Computed values

Within r2SCAN+D3(BJ), demicheleite-(Cl) (BiSCl) (space group Pnma) (+1% biaxial strain in the (001) plane) is found to have a lattice parameter a of 7.887 Å, a lattice parameter b of 4.028 Å, a lattice parameter c of 9.770 Å, a crystal density of 5.917 g/cc, a mean nearest-neighbor separation of 2.708 Å and a smallest first-neighbour distance of chlorine of 2.904 Å. Experimentally, BiSCl (Pnma) has a = 7.75, b = 3.994, c = 9.976 Å (powder X-ray diffraction, on the paper's own axes). Experimentally, unstrained BiSCl (Pnma) has a density of 6.04 g/cm³ (298 K, X-ray).
Within DFT-PBEsol, Na2MnCoAs2 (space group P-4m2) (remark: doubtful) is found to have a lattice parameter a of 3.887 Å, a lattice parameter c of 6.988 Å, a crystal density of 4.870 g/cc, a mean nearest-neighbor separation of 2.566 Å, a smallest first-neighbour distance of manganese of 2.371 Å and a distance from manganese to the furthest atom in its first coordination sphere of 2.371 Å.
Within DFT-PBEsol, Ba2TiZrO6 (space group P4/mmm) (at a pressure of 12 GPa) is found to have a lattice parameter a of 4.021 Å, a lattice parameter c of 7.976 Å, a crystal density of 6.564 g/cc, a mean nearest-neighbor separation of 2.133 Å, a smallest first-neighbour distance of barium of 2.781 Å and a distance from barium to the furthest atom in its first coordination sphere of 2.884 Å.
Within DFT-PBEsol, Rb2GeSe3 (space group C2/m) is found to have a lattice parameter a of 13.88 Å, a lattice parameter b of 7.070 Å, a lattice parameter c of 9.985 Å, a crystal density of 3.950 g/cc, a mean nearest-neighbor separation of 2.695 Å and a cell angle beta (conventional cell) of 124.5 degrees. Experimentally, Rb2GeSe3 (C2/m) has a = 13.885, b = 7.133, c = 9.984 Å (X-ray diffraction, on the paper's own axes).
ZnScAlO4 (space group R3m) (at a pressure of 4 GPa) was studied in DFT-PBEsol, where its lattice parameter a equals 3.196 Å, its lattice parameter c equals 25.11 Å, its crystal density equals 4.517 g/cc and its mean nearest-neighbor separation equals 1.912 Å.
Pb3HfZr2O9 (space group P3m1) was studied in DFT (r2SCAN), where its lattice parameter a equals 5.878 Å, its lattice parameter c equals 7.303 Å, its crystal density equals 8.559 g/cc and its mean nearest-neighbor separation equals 2.112 Å.
ZrTiH2 (space group Pmmm) (-1% biaxial strain in the (010) plane) was studied in DFT-PBE, where its lattice parameter a equals 3.038 Å, its lattice parameter b equals 3.176 Å, its lattice parameter c equals 4.751 Å, its crystal density equals 5.111 g/cc, its mean nearest-neighbor separation equals 1.919 Å and its smallest first-neighbour distance of titanium equals 1.881 Å.
ditantalum pentoxide (space group Pmmn) (+2.4% (001) biaxial strain) was studied in DFT-PBEsol, where its lattice parameter a equals 3.937 Å, its lattice parameter b equals 13.33 Å, its lattice parameter c equals 3.856 Å, its crystal density equals 7.253 g/cc, its mean nearest-neighbor separation equals 1.962 Å and its smallest first-neighbour distance of tantalum equals 1.928 Å. Experiment gives unstrained Ta2O5 (rhombic) a density of 8.2 g/cm³.
Within DFT-PBEsol, AgLiCuS2 (space group I-4m2) (at a pressure of 2 GPa) is found to have a lattice parameter a of 3.601 Å, a lattice parameter c of 11.68 Å, a crystal density of 5.320 g/cc, a mean nearest-neighbor separation of 2.423 Å, a smallest first-neighbour distance of lithium of 2.289 Å and a distance from lithium to the furthest atom in its first coordination sphere of 2.546 Å.
FeCoPtNi (space group Pmmm) was studied in DFT-PBEsol, where its lattice parameter a equals 3.584 Å, its lattice parameter b equals 3.608 Å, its lattice parameter c equals 3.685 Å, its crystal density equals 12.84 g/cc and its mean nearest-neighbor separation equals 2.543 Å.
Within PBE+U, YCr3Fe4O12 (space group C2/m) is found to have a lattice parameter a of 10.49 Å, a lattice parameter b of 7.566 Å, a lattice parameter c of 7.463 Å and a cell angle beta (conventional cell) of 134.0 degrees.
TaIrAl2 (space group I-4m2) (+2.4% uniaxial strain along [110]) was studied in DFT-PBEsol, where its lattice parameter a equals 3.909 Å, its lattice parameter c equals 7.999 Å, its crystal density equals 11.61 g/cc, its mean nearest-neighbor separation equals 2.729 Å, its smallest first-neighbour distance of aluminum equals 2.729 Å and its distance from aluminum to the furthest atom in its first coordination sphere equals 2.799 Å.
Sr2HfTiO6 (space group Pmm2) was studied in DFT-PBEsol, where its lattice parameter a equals 4.011 Å, its lattice parameter b equals 7.932 Å, its lattice parameter c equals 4.058 Å, its crystal density equals 6.400 g/cc, its mean nearest-neighbor separation equals 2.087 Å and its smallest first-neighbour distance of oxygen equals 1.838 Å.
Within r2SCAN+D3(BJ), copper(II) diselenite (space group C2/c) (+0.75% (010) biaxial strain) (remark: not the ground state) is found to have a lattice parameter a of 12.35 Å, a lattice parameter b of 4.877 Å, a lattice parameter c of 7.853 Å, a crystal density of 4.580 g/cc, a mean nearest-neighbor separation of 1.732 Å and a smallest first-neighbour distance of selenium of 1.676 Å. In experiments on CuSe2O5 (monoclinic, C2/c), a = 12.3 Å (single crystal, 6 K, single-crystal neutron diffraction, on the paper's own axes).
Within PBE+U, Cu2FeInF7 (space group Imma) is found to have a lattice parameter a of 7.818 Å, a lattice parameter b of 10.98 Å and a lattice parameter c of 7.252 Å.
Within DFT-PBE, Rb2CoAs2 (space group Cmcm) is found to have a lattice parameter a of 6.986 Å, a lattice parameter b of 15.25 Å and a lattice parameter c of 5.685 Å.
Mn2RhC2 (space group Cmcm) was studied in DFT-PBE, where its lattice parameter a equals 2.843 Å, its lattice parameter b equals 9.859 Å and its lattice parameter c equals 14.11 Å.
Within DFT-PBEsol, ZrTi2PtSi4 (space group Pm) is found to have a lattice parameter a of 4.942 Å, a lattice parameter b of 3.708 Å, a lattice parameter c of 6.709 Å, a crystal density of 6.680 g/cc, a mean nearest-neighbor separation of 2.479 Å and a cell angle beta (conventional cell) of 91.09 degrees.
Within DFT-PBEsol, wurtzite beryllium telluride (space group P6_3mc) (-0.75% uniaxial deformation along [11-20]) is found to have a lattice parameter a of 3.952 Å, a lattice parameter c of 6.534 Å, a crystal density of 5.160 g/cc, a mean nearest-neighbor separation of 2.421 Å, a smallest first-neighbour distance of tellurium of 2.421 Å and a distance from tellurium to the furthest atom in its first coordination sphere of 2.437 Å. In experiments on unstrained BeTe (zincblende, F-43m), the density is 5.09 g/cm³ (calculated (X-ray) density).
CaMg2Bi2 (space group P-3m1) (-1% uniaxial deformation along [1-100]) was studied in DFT-PBEsol, where its lattice parameter a equals 4.703 Å, its lattice parameter c equals 7.610 Å, its crystal density equals 5.734 g/cc, its mean nearest-neighbor separation equals 2.974 Å, its smallest first-neighbour distance of magnesium equals 2.903 Å and its distance from magnesium to the furthest atom in its first coordination sphere equals 2.974 Å. Measurements on unstrained CaMg2Bi2 (Al2CaSi2 type, P-3m1) find a density of 5.8 g/cm³ (direct density measurement). Measurements on unstrained CaMg2Bi2 (CaAl2Si2 type, trigonal, P-3m1) find a = 4.733, c = 7.678 Å (300 K, neutron powder diffraction).
AuVO2 (space group R-3m) (without spin polarization) was studied in PBE+D3(BJ), where its lattice parameter a equals 2.781 Å, its lattice parameter c equals 23.41 Å, its crystal density equals 8.890 g/cc and its mean nearest-neighbor separation equals 2.142 Å.
Within DFT-PBEsol, Pd4Co2Si3 (space group Amm2) (FM state) is found to have a lattice parameter a of 3.582 Å, a lattice parameter b of 10.32 Å, a lattice parameter c of 6.243 Å, a crystal density of 9.032 g/cc and a mean nearest-neighbor separation of 2.339 Å.
Within PBE+U, Pb3CrO4F (space group I4/mcm) is found to have a lattice parameter a of 6.877 Å and a lattice parameter c of 12.09 Å.
Zn3SSeTe (space group P3m1) was studied in DFT-PBE, where its lattice parameter a equals 4.097 Å, its lattice parameter c equals 10.04 Å, its crystal density equals 4.947 g/cc, its mean nearest-neighbor separation equals 2.456 Å, its smallest first-neighbour distance of zinc equals 2.347 Å and its distance from zinc to the furthest atom in its first coordination sphere equals 2.660 Å.